Simulation summary

crystal & space group & case & theory & remark & result & experiment \\
\hline
NiPdAg2O4 & P2/m & -1% biaxial strain in the (001) plane & r2SCAN & - & lowest optical phonon frequency at Γ (imaginary shown as negative) 27.57 1/cm & - \\
In3Sn & Pm-3m & - & r2SCAN & - & cell volume per atom 27 Å³/atom & - \\
BaAgI5Br & P1 & - & MS-PBEl & doubtful: the average over energy may be far from the value at the Fermi level itself, and can even change the other way & mean density of states in a window of roughly ±0.2 eV centred on E_F 0.509 states/eV per atom & - \\
austenitic GaMnNi2 & - & - & r2SCAN & - & density ρ 8.378 g/cm3; average nearest-neighbour interatomic distance 2.498 Å; a 5.768 Å; ⟨d⟩ from the Mn site to its 8 NNs 2.498 Å & density 8.14 g/cm³ (L2_1, powder, X-ray density from cell with a = 5.823 A, X-ray diffraction), a = 5.81 Å (cubic Heusler (L21)) \\
SrAl4S7 & C2/c & - & SevenNet-l3i5 (machine-learned potential) & - & E_form -1.3 eV/atom & - \\
AlAs3BGaInN & P1 & - & HSE06 & - & theoretical band-gap energy 1.0 eV & - \\
B19 IrW & Pmma & - & SevenNet-0 (machine-learned potential) & - & lowest optical phonon frequency at Γ (imaginary shown as negative) 65.39 1/cm & - \\
ordered Mg0.5Cd0.5O & R3m & 8 GPa & LDA & - & cell volume per atom 13 Å³/atom & - \\
thortveitite-type indium germanate & - & - & M05 & - & theoretical band-gap energy 4.8 eV & band gap 4.43 eV \\
H2HfTe & R3m & - & r2SCAN & without LO-TO splitting & highest Γ-point phonon frequency 1270 1/cm & - \\
Cu4HfLi & F-43m & - & r2SCAN & - & lowest optical phonon frequency at Γ (imaginary shown as negative) 107.2 1/cm & - \\
PtAu2Zn & I-4m2 & - & r²SCAN+rVV10 & - & mean density of states in a window of roughly ±0.2 eV centred on E_F 0.231 states/eV per atom; mean Fermi speed 11.14 10⁵ m/s & - \\
Br2KLi4N & R-3m & - & OFR2 & doubtful: it includes the strain energy of another functional's geometry & E_form -1.1 eV/atom & - \\
Te (tellurium) & P3121 & 2 GPa & PBEsol & - & Hill shear modulus 29.44 GPa; E_VRH 74.00 GPa; elastic constant C11 74.54 GPa; elastic constant C12 20.14 GPa; elastic constant C13 46.95 GPa; elastic constant C33 109.8 GPa & Te (hexagonal, P3121) at ambient pressure: Young's modulus 41.16 GPa; Te (trigonal, P3121) at ambient pressure: shear modulus 16 GPa, C11 34.4 GPa (single crystal, 298 K), C12 8.6 GPa (adiabatic), C13 25 GPa (single crystal), C33 72.2 GPa (adiabatic) \\
Ni2PdPtSi2 & P4mm & -1.6% [001] uniaxial strain & r2SCAN & - & phonon-limited in-plane resistivity ρ_ab at 300 K 9.832 μΩ·cm; c-axis ρ_e-ph at 300 K 11.98 μΩ·cm; electron-phonon interaction constant lambda 0.125; electron mean free path at 300 K 26.36 nm & - \\
Al3CuNiRu & Amm2 & - & HSE06 & - & theoretical band-gap energy 0.0 eV & - \\
Lu4N3 & I4/mmm & - & PBEsol & - & E_form -1.6 eV/atom & - \\
BaCa2P2 & P-3m1 & +3% uniaxial strain along [11-20], other dimensions held & PBEsol & - & theoretical band-gap energy 1.4 eV & - \\
Ta2CrRu & P4/mmm & - & SevenNet-0 (machine-learned potential) & without LO-TO splitting & highest Γ-point phonon frequency 186 1/cm & - \\
AsKLi2S4 & I-42m & - & PBEsol & - & lowest optical phonon frequency at Γ (imaginary shown as negative) 78.05 1/cm; average ε_∞ 4.619; direction-averaged n(0) 2.149; double refraction (n_e − n_o) -0.004 & - \\
Co2MgMn & P4/mmm & (001) biaxial strain, ε = -2.25% & r²SCAN+rVV10 & - & cell volume per atom 12 Å³/atom & - \\
ordered VS0.5Te1.5 & P-3m1 & - & optPBE-vdW & - & cell volume per atom 25 Å³/atom & - \\
Hg2AtBr3 & Cm & - & PET-MAD-S 1.6+D3(BJ) (machine-learned potential) & - & compression modulus 10 GPa & - \\
TaMoS3Te & P3m1 & +2% biaxial strain in the (0001) plane, other dimensions held & rVV10 & - & spin polarization near the Fermi level 0.55 %; max. atomic spin moment m_s 0.244 μB; elastic strain energy 8.980 meV atom⁻¹; mean in-plane stress σ_∥ (positive = tensile) 3.338 GPa & - \\